## cubic BaTiO3 (Pm-3m)
rev-vdW-DF2 results
formation enthalpy: -3.33 eV per atom
expt.: BaTiO3 (P4mm): formation enthalpy = -1659.8 kJ/mol (298 K)

## cadmium thiogallate (CdGa2S4)
optB88-vdW results
unit cell dimension a: 5.581 Å
c-axis length: 10.307 Å
expt.: a = 5.577, c = 10.08 Å (defect chalcopyrite, 298 K)

## FeOCl (Pmmn, #59)
HSEsol results
calculated VBM–CBM gap: 3.15 eV
expt.: band gap = 1.9 eV

## Rb2Zn3(SeO3)4 (P21/c, #14)
vdW-DF-cx results
calculated minimum direct band gap: 4.11 eV

## BiTeI (P3m1, #156)
HSE06+D3 results
remark: the highest polar mode's
frequency of the q = 0 transverse optical mode: 162 cm-1

## NaCl-type YSb
LAK results
unit cell dimension a: 6.304 Å
expt.: a = 6.165 Å (single crystal, 293 K, single-crystal X-ray diffraction)

## demicheleite-(I) (BiSI)
rev-vdW-DF2 results
calculated minimum direct band gap: 1.67 eV
expt.: smallest direct gap = 1.63 eV (room-temperature photoluminescence peak)

## Fe2As (P4/nmm)
optB86b-vdW, Reuss's bound, as under hydrostatic pressure results
incompressibility: 149 GPa
expt.: bulk modulus = 168.6 GPa (high-pressure synchrotron X-ray diffraction)

## rock-salt RbF (Fm-3m)
r²SCAN results
mean atomic volume: 22.4 Å³/atom
expt.: volume = 22.43 Å³/atom (diffraction)

## chalcopyrite MgSiP2
GGA-PBEsol results
mean atomic volume: 20.7 Å³/atom
expt.: volume = 20.65 Å³/atom (diffraction)

## CaCl2-type CaBr2
MS2 results
unit cell dimension a: 6.596 Å
b: 6.925 Å
c-axis length: 4.352 Å
expt.: a = 6.584, b = 6.871, c = 4.342 Å (diffraction, on the paper's own axes)

## α-Cd3P2 (P42/nmc), on the r2SCAN structure
r2SCAN with independent particles and HSE06's gap, where absorption reaches 1 per μm results
calculated optical bandgap (Eg^opt): 0.73 eV
expt.: band gap = 0.5 eV

## zircon-type LuVO4 (I41/amd, #141)
vdW-DF3-opt2 results
mean atomic volume: 12.8 Å³/atom
expt.: volume = 12.80 Å³/atom (298 K, diffraction)

## cubic KNbO3
optB88-vdW results
unit cell dimension a: 4.015 Å
expt.: a = 4.021 Å (cubic perovskite)

## MnP-type PtSi
BEEF-vdW results
formation enthalpy: -0.59 eV per atom
expt.: formation enthalpy = -120 kJ/mol (298.15 K)

## beta-AgI (P63mc)
B3LYP results
unit cell dimension a: 4.784 Å
c-axis length: 7.826 Å
expt.: a = 4.58, c = 7.494 Å (wurtzite, 298 K)

## Tl4CdI6 (P4/mnc)
GGA-PBE results
unit cell dimension a: 9.484 Å
c-axis length: 9.931 Å
expt.: a = 9.231, c = 9.595 Å (293 K, diffraction)

## CsGdHgSe3 (Cmcm, #63)
r2SCAN+rVV10 results
local spin moment on Gd: 6.99 μ_B

## cubic Hf3N4 (I-43d)
B3LYP results
mean atomic volume: 11.2 Å³/atom
expt.: volume = 10.75 Å³/atom (diffraction)

## Mn2SiO4 olivine
rev-vdW-DF2 results
remark: in its own antiferromagnetic order
net magnetization: 0.00 μB/atom

## La10OSe14 (I41/acd, #142), structure relaxed with r2SCAN+rVV10
G0W0 and the Wannier-Mott model, for the lowest exciton, which may be dark or indirect results
remark: with the binding by the Wannier–Mott model
calculated optical bandgap (Eg^opt): 2.67 eV

## Zr2Co (I4/mcm, #140)
GGA-PBEsol results
formation enthalpy: -0.28 eV per atom
expt.: formation enthalpy = -79.3 kJ/mol, or -0.274 eV per atom (by direct synthesis calorimetry)

## CsCl-type CsAu
r2SCANh results
unit cell dimension a: 4.289 Å
expt.: a = 4.258 Å (293 K, diffraction)

## rhombohedral AgTaO3 (R3c, #161)
r²SCAN results
formation enthalpy: -2.22 eV per atom

## Gd2O3 (Ia-3)
RPBE results
unit cell dimension a: 10.949 Å
expt.: a = 10.812 Å (C-rare earth (bixbyite), not the stable form)

## cubic Laves phase LaAl2 (Fd-3m, #227)
HSE results
unit cell dimension a: 8.134 Å
expt.: a = 8.18 Å (C15 (Cu2Mg type), diffraction)

## Cu2CoSnS4 (I-42m)
optB88-vdW results
mean atomic volume: 19.7 Å³/atom
expt.: volume = 19.63 Å³/atom (diffraction)

## Ba2ZrS4 (I4/mmm, #139)
r2SCAN+rVV10 results
formation enthalpy: -2.25 eV per atom

## La2ZrS5 (Pnma, #62)
r2SCAN+rVV10 results
E_coh: 6.06 eV per atom

## rhombohedral perovskite CsGeCl3
optB86b-vdW results
formation enthalpy: -1.56 eV per atom

## Tl2Hg3Te4 (C2/c)
GGA-PBE results
mean atomic volume: 35.5 Å³/atom
expt.: volume = 31.42 Å³/atom (293 K, diffraction)

## cubic BaF2
MS2 results
remark: without LO-TO splitting
highest phonon wavenumber at q = 0 (without LO–TO splitting): 239 cm-1
expt.: highest zone-centre phonon = 240.9 cm⁻¹ (fluorite, single crystal, 300 K, Raman spectroscopy)